First-principles data

According to HSE06+D3, As₂Se₂S (P1) has a theoretical minimum direct band gap of 1.17 eV and a mass per unit volume of 4.68 g/cm3.

According to r2SCAN+rVV10, calcium carbonate (P-1) (treated as non-magnetic) has a theoretical minimum direct band gap of 5.67 eV.

At the HSE06 level, tin hexathiohypodiphosphate (P-31c) shows a theoretical minimum direct band gap of 1.83 eV.

According to HSE06, Sc3AsSe3 (Pm-3m) has a theoretical minimum direct band gap of 0.24 eV.

According to HSEsol, ScRbSe₂ (R-3m) has a theoretical minimum direct band gap of 3.04 eV, a mass per unit volume of 4.49 g/cm3 and a formation energy with respect to competing phases of -60 meV atom⁻¹.

According to HSE06, LiLa2RuO6 (P21/c) has a theoretical minimum direct band gap of 2.55 eV.

At the HSE06 level, Na3AcO3 (Pm-3m) shows a theoretical minimum direct band gap of 1.72 eV.

According to HSE06, NaAsSe₂ (Cc) has a theoretical minimum direct band gap of 1.95 eV. Experimentally, NaAsSe2 (Pc) has a band gap of 1.75 eV (powder, optical absorption edge).

At the HSE06 level, LiSiON (P3m1) shows a theoretical minimum direct band gap of 6.50 eV.

At the r2SCAN0 level, Al₄B₆O₁₅ (R3) shows a theoretical minimum direct band gap of 9.15 eV, a mass per unit volume of 2.85 g/cm3 and a formation energy with respect to competing phases of -7 meV atom⁻¹.

At the HSE06 level, AuLiCl₂ (I222) shows a theoretical minimum direct band gap of 3.67 eV, a mass per unit volume of 4.47 g/cm3 and a formation energy with respect to competing phases of 33 meV atom⁻¹.

At the PBE0 level, CuMn₂Ti₂O₁₀H₄ (P2₁/c) shows a theoretical minimum direct band gap of 4.20 eV and a mass per unit volume of 4.22 g/cm3.

According to HSE06, AlTlTe₂ (I-4m2) has a theoretical minimum direct band gap of 1.71 eV.

According to HSE06, Ag₂CsBr₃ (Cmcm) has a theoretical minimum direct band gap of 3.31 eV.

At the r2SCAN level, Li2BeH4 (I-42d) shows a theoretical minimum direct band gap of 5.11 eV.

According to r2SCAN+U, SrCoTeO6 (P312) has a theoretical minimum direct band gap of 1.86 eV.

According to HSE06, NaAlSi3O8 (P-4) has a theoretical minimum direct band gap of 7.01 eV.

At the HSE06 level, TeSe₂ (P2₁2₁2) shows a theoretical minimum direct band gap of 1.49 eV.

According to HSE06, BaSO4 (C2/c) has a theoretical minimum direct band gap of 7.75 eV, a mass per unit volume of 4.46 g/cm3 and a formation energy with respect to competing phases of 40 meV atom⁻¹. In experiments on BaSO4 (orthorhombic, Pnma), the density is 4.5 g/cm³ (298 K).

At the HSE06 level, Pb3InTe4 (Fm-3m) shows a theoretical minimum direct band gap of 0.48 eV.

At the r2SCANh level, RbKNb2O6 (Pm) shows a theoretical minimum direct band gap of 3.76 eV, a mass per unit volume of 5.10 g/cm3 and a formation energy with respect to competing phases of 19 meV atom⁻¹.

According to r2SCAN+U+rVV10, CoLi₂O₃ (C2/m) has a theoretical minimum direct band gap of 1.61 eV.

At the HSE06 level, potassium tricyanomethide (P-6m2) shows a theoretical minimum direct band gap of 2.67 eV.

According to HSE06, Rb2LiTlF6 (Fm-3m) has a theoretical minimum direct band gap of 5.50 eV.

At the HSE06 level, enargite (Cu₃AsS₄) shows a theoretical minimum direct band gap of 0.95 eV. In the lab, it shows a smallest direct gap of 1.44 eV (optical and photocurrent spectra).

At the r2SCAN level, AuKTe (R32) shows a theoretical minimum direct band gap of 1.57 eV.

At the HSE06 level, AlMnSb₂O₆ (P1) shows a theoretical minimum direct band gap of 2.55 eV.

At the HSE06 level, ZnAgLuTe₃ (R3m) shows a theoretical minimum direct band gap of 2.08 eV.

According to PBE, CaY2As2Br2 (R-3m) has a theoretical minimum direct band gap of 1.56 eV.

At the PBE level, GaCrF6 (R-3) shows a theoretical minimum direct band gap of 1.72 eV.

According to HSE06, LaTlTe₄ (P4/nbm) has a theoretical minimum direct band gap of 1.69 eV.

According to HSE06, RbNiSe₂H (Fmm2) has a theoretical minimum direct band gap of 1.42 eV.